First-principles data

CaNa in P4/mmm, No. 123, at the lattice parameters of SrCa; GGA-PBEsol (remark: without LO-TO splitting); top optical phonon 117 cm⁻¹
MoSTe, nanosheet, in-plane strain: +3%, biaxial; GGA-PBEsol (remark: without LO-TO splitting); top optical phonon 402 cm⁻¹
tetragonal BaO2 in I4/mmm, No. 139, -1.6% biaxial strain parallel to (100); GGA-PBEsol (remark: without LO-TO splitting); top optical phonon 932 cm⁻¹ [experimental value: unstrained BaO2 (I4/mmm): highest zone-centre phonon = 843 cm⁻¹ (powder, Raman)]
NbTa3O8 in Cm; MACE-MPA-0 (machine-learned potential) (remark: without LO-TO splitting); top optical phonon 640 cm⁻¹
TiTe2 in Fd-3m, No. 227, at the lattice parameters of SnTe2; GGA-PBEsol (remark: without LO-TO splitting); top optical phonon 226 cm⁻¹
SiGe in R-3m, +1% biaxial strain in the (0001) plane, other dimensions held; GFN1-xTB (tight binding) (remark: without LO-TO splitting); top optical phonon 379 cm⁻¹ [experimental value: Si0.5Ge0.5 (diamond-type random alloy, Fd-3m): highest zone-centre phonon = 490 cm⁻¹ (film, 300 K, Raman scattering)]
GaAlNP in P3m1, +3% uniaxial strain along [0001]; PET-OMat-S (machine-learned potential) (remark: without LO-TO splitting); top optical phonon 493 cm⁻¹
KAg2PS4 in I-42m; GGA-PBE (remark: without LO-TO splitting); top optical phonon 497 cm⁻¹